First-principles data

orthorhombic YPdAs (Pnma) by r2SCAN+D3(BJ)-ATM → volume 19.0 Å³/atom
CrMo2Co5 (Cmmm) by DFT-PBEsol (remark: doubtful: the cell and its end members may not have kept one structure) → energy of mixing from Cr3Co5 and Mo3Co5 in the Cmmm structure -22.59 meV/atom
(101)-oriented tetragonal Hf<sub>4</sub>CuGa surface (P4/mcc), 4.0 Å thick film by optB88-vdW → density of states within about 0.2 eV of the Fermi level 1.058 states/eV per atom
orthorhombic V<sub>2</sub>TiMoS<sub>8</sub> (Pmm2), neutral S vacancy (Vac<sub>S</sub>) (next to 2 Ti and 1 V), 24-atom cell, chemical potentials of the pure elements by SCAN+rVV10 (remark: doubtful: it includes the strain energy of another functional's geometry) → formation energy 1.62 eV
Ag2CdGeS4 (Pmn21) by PBE0 → calculated widest gap near the Fermi level 2.445 eV, calculated gap between filled and empty levels 2.445 eV; vs experiment: Ag2CdGeS4 (Pna21): band gap = 2.32 eV (UV/vis/NIR diffuse reflectance)
hexagonal dipotassium diselenide (P-62m), neutral K vacancy (VK) (site 1 of 2), 36-atom supercell, K-rich conditions by hybrid DFT (HSE06) (remark: doubtful: it includes the strain energy of another functional's geometry) → formation energy 3.16 eV
orthorhombic trilead tetraoxide (Pbam), Ru on the Pb site (RuPb) (site 2 of 2), 1 out of 12 by DFT-PBEsol → substitution energy 2.10 eV
In6AlP6As (P1), Se substituting for P (site 4 of 6), 1 in 12 by hybrid DFT (HSE06) (remark: doubtful) → substitution energy 0.58 eV
tetragonal BaZn<sub>6</sub>Si<sub>2</sub> (P4/mmm), Cd on the Zn site (CdZn) (12-fold site), 1 out of 24 by optPBE-vdW (remark: doubtful: it includes the strain energy of another functional's geometry) → substitution energy 0.03 eV
rhombohedral ZrTi<sub>3</sub>C<sub>3</sub>N (R3m), neutral Zr vacancy (VZr), calculated in a cell of 32 atoms by DFT (r2SCAN) → density of states within about 0.4 eV of the Fermi level 0.192 states/eV per atom
(0001)-oriented heazlewoodite-type nickel subselenide surface, 14.2 Å thick film by DFT-PBEsol → density of states within about 0.2 eV of the Fermi level 0.710 states/eV per atom
InAl3N2As2 (P3m1) by DFT (r2SCAN) → density of states within about 0.2 eV of the Fermi level 0.065 states/eV per atom